DFT results

HgAl2S4 in I-4 / HSE06+D3 / average volume per atom: 22 Å³ per atom [observed: volume = 22.07 Å³/atom (diffraction)]
In2O2IBr in Pmm2 / r2SCAN+rVV10 with independent particles and r2SCAN+rVV10's gap, where absorption reaches 1 per μm (remark: by direct transitions alone, 0.66 eV above the indirect gap) / threshold energy hν for an absorption coefficient of 1 per micron: 2.10 eV
Na2TlAs in Fm-3m / r2SCAN meta-GGA / formation energy per atom: -0.4 eV per atom
NaZr2Te3 in R3m / PET-OMAD, harmonic (on a structure that the potential relaxed and DFT didn't) / frequency of the softest zone-centre optic mode with a machine-learning interatomic potential (negative when imaginary): 67 cm⁻¹ / MLIP highest zone-center phonon frequency without the non-analytical correction: 228 cm⁻¹ / MLIP-predicted frequency of the softest cell-doubling mode (negative for an unstable mode): 23 cm⁻¹ / MLIP minimum phonon frequency ω_min (negative if imaginary, otherwise 0): 0 cm⁻¹ / maximum phonon frequency (machine-learning potential): 228 cm⁻¹ / mean phonon frequency ⟨ω⟩ (MLIP): 137 cm⁻¹
SrI2 in Fm-3m / r2SCAN+rVV10 / lowest optic-mode frequency ω_opt,min: 88 cm⁻¹ / phonon ω_max: 138 cm⁻¹
CaGa2As2 in R-3m, temperature: 300, grain: 50 / Boltzmann equation in PET-MAD, on a structure that the potential relaxed and DFT didn't / average phonon thermal conductivity at 300 K from Boltzmann transport with an ML potential: 7.27 W/mK / phonon thermal conductivity in the direction of highest conductivity at 300 K from Boltzmann transport calculations with an ML potential: 7.57 W/mK / lattice contribution to the thermal conductivity at 300 K, minimized over direction (Boltzmann equation, ML interatomic potential): 6.68 W/mK / κL anisotropy (max/min) at 300 K from the phonon BTE with an ML potential: 1.13 / isotopically pure mean κL at 300 K (MLIP, BTE): 7.34 W/mK / phonon ⟨Γ/ω⟩ at 300 K (MLIP, BTE): 1.1 %
La3AcTe2 in I4mm / r2SCAN+rVV10 / average volume per atom: 33 Å³ per atom
HfCuGeAs in P4/nmm / r2SCAN meta-GGA / total magnetic moment per atom: 0.0 μB/atom
Sr3P4 in Fdd2 / r2SCAN+rVV10 / density: 3.56 g/cm³ / energy above the lowest-energy combination of other phases: -21 meV per atom / E_coh: 4.02 eV per atom
In4Sb3Te in P-43m / r2SCAN+rVV10 / total magnetic moment per atom: 0.0 μB/atom
O3-LiFeO2 / harmonic phonons (r2SCAN+U, with PBE+U's Born charges) / lowest optical phonon frequency at Γ from r2SCAN+U (negative if imaginary): 214 cm⁻¹ / highest zone-centre mode frequency from r²SCAN+U, neglecting LO–TO splitting: 564 cm⁻¹ / min ωph(q) over cell-doubling q (r2SCAN+U, < 0 if imaginary): 81 cm⁻¹ / largest imaginary phonon frequency (r2SCAN+U, reported as negative, 0 if none): 0 cm⁻¹ / highest r2SCAN+U phonon frequency: 632 cm⁻¹ / mean phonon wavenumber at the r²SCAN+U level: 354 cm⁻¹
BeAuScS3 in P-3m1 / r2SCAN meta-GGA / theoretical energy band gap: 1.2 eV
Th2Sb2AsSe in P4mm / phonons alone in PBEsol, at 300 K / electron mean free path at 300 K: 16.1 nm
Hg2PI in P-4m2 / r2SCAN meta-GGA / density: 7.17 g/cm³ / energy above the lowest-energy combination of other phases: 94 meV per atom / E_coh: 1.50 eV per atom
LaAg2Si2 in I4/mmm / r2SCAN meta-GGA / formation energy per atom: -0.5 eV per atom
YP2O6F in I2_12_12_1 / DFT-LDA / clamped-ion dielectric permittivity ε(∞): 2.72 / lowest zone-centre optical mode frequency: 25 cm⁻¹ / highest zone-centre phonon wavenumber with the longitudinal-optical (LO) correction: 1362 cm⁻¹